crystal & symmetry & system & functional & result & observed \\
\hline
ordered Al$_{1.5}$Ga$_{0.5}$S$_3$ & R3 & - & WC & electron effective mass m* 0.68 m₀ & - \\
half-Heusler TbNiSb & - & - & r2SCAN & cell volume per atom 21.2 Å³/atom & volume 21.11 Å³/atom (diffraction) \\
La3Rh2 & R-3 & - & PBEsol & cell volume per atom 25.2 Å³/atom & - \\
W$_2$MoS$_6$O$_3$ & Cmmm & P = 3 GPa & MACE-MPA-0 (machine-learned potential) & cell volume per atom 21.9 Å³/atom & - \\
PbNbO$_3$ & Pm$\bar{3}$m & - & PET-OMat-S (machine-learned potential) & arithmetic mean of the Voigt and Reuss shear moduli 60.61 GPa; E$_{VRH}$ 163.1 GPa; elastic stiffness c11 315.1 GPa; elastic stiffness c12 106.3 GPa; elastic stiffness c44 41.42 GPa; ν (Hill average) 0.345 & - \\
KTlBr$_2$ & P$\bar{3}$m1 & - & PBE & frequency of the lowest Γ-point optical mode (negative values denote imaginary frequencies) 32.39 1/cm; mean clamped-ion dielectric constant 3.355 & - \\
FeB-type lanthanum monosilicide & - & - & optB86b-vdW & density of states within about 0.2 eV of the Fermi energy 0.922 states/eV per atom & - \\
Pt3Zn3AlSn & Amm2 & - & PBE & ΔE$_f$ -0.40 eV atom⁻¹ & - \\